Calculated properties

Formula	Symmetry	System	Method	Computed band gap [eV]	experiment
silver copper antimonide AgCuSb	P4/nmm, no. 129	-	TPSS	0.0	-
InAl2B2N5	Imm2, no. 44	uniaxially strained by +1.5% along [001]	r2SCAN	2.5	-
intermetallic Li3Cu2	Fmmm, no. 69	-	HSEsol	0.0	-
rubidium silver iodide Rb3AgI4	Cmmm, no. 65	-	SOGGA11-X	5.1	-
ZrNbAl4	F-43m	+1% biaxial strain in the (001) plane	HSE06	0.0	-
ReRu2	P63/mmc	-	LDA	0.0	-
ordered In0.6Al0.4As0.4Sb0.6	Imm2, no. 44	-	WC	0.0	-
Cs2SrZn2Se3S	Cm	-	PBEsol	1.8	-
H4PbNCl3	R3, no. 146	under an applied pressure of 4 GPa	GW (G0W0@PBE)	3.8	-
Mg2CdZnO4	P-42m	-	r2SCAN	1.9	-
ordered W0.2Mo0.8	C2/m, no. 12	-	vdW-DF2	0.0	-
SrSnTeO6	P312, no. 149	-	r2SCAN	3.5	-
Ti3Mo	Imma	-	vdW-DF3-opt1	0.0	-
BeCd3S3Se	P3m1, no. 156	under an applied pressure of 1 GPa	HSE06	2.0	-
KMgTeI	P3m1, no. 156	-	WC	2.4	-
potassium tin selenide K2SnSe3	P-1, no. 2	biaxial ε_∥ = -0.5%, (001) plane	HSE06	2.7	-
GaAlBAs3	P3m1, no. 156	under an applied pressure of 7.5 GPa	r2SCAN0	2.2	-
Sn3S4Se2	C2/m, no. 12	uniaxially strained by -1.5% along [010]	r2SCAN+D3(BJ)	1.1	-
intermetallic CrMnAl	I4mm, no. 107	-	HISS	0.0	-
Al2B4N3P3	C222	+3% uniaxial strain along [100]	HSE06	1.1	-
ZrTeHI	R3m, no. 160	-	HSE06+D3	1.9	-
rocksaline MgMoN2	-	-	DD-r2SCANH	1.2	-
magnesium cadmium zinc oxide MgCdZnO3	P3m1, no. 156	uniaxially strained by +1.5% along [1-100]	PBEsol	0.5	-
ordered In0.5Ga0.5P0.5Sb0.5	Pmm2, no. 25	biaxial ε_∥ = +3%, (100) plane	r2SCAN	0.0	-
intermetallic Pd3Zn	Pm-3m, no. 221	biaxial ε_∥ = +1.5%, (001) plane	HSE06	0.0	-
niobium sulfide Nb2S	P4/nmm, no. 129	uniaxially strained by +1% along [110]	rVV10	0.0	-
InGa3N4	Amm2	+2% biaxial strain in the (001) plane	DD-r2SCANH	2.0	In0.25Ga0.75N (alloy, wurtzite, P63mc): band gap = 2.71 eV (film, spectroscopic ellipsometry)
WNbS2Se2	Amm2, no. 38	-	rVV10	0.0	-
intermetallic Ti2PtIn	P4/mmm, no. 123	-	HISS	0.0	-
intermetallic TaRhPdAg	Pmmm, no. 47	-	HSE06	0.0	-
zirconium tantalum aluminum carbide ZrTaAlC	P-6m2, no. 187	-	HSE06	0.0	-
cubic Pt3Al	-	-	r2SCAN-L	0.0	-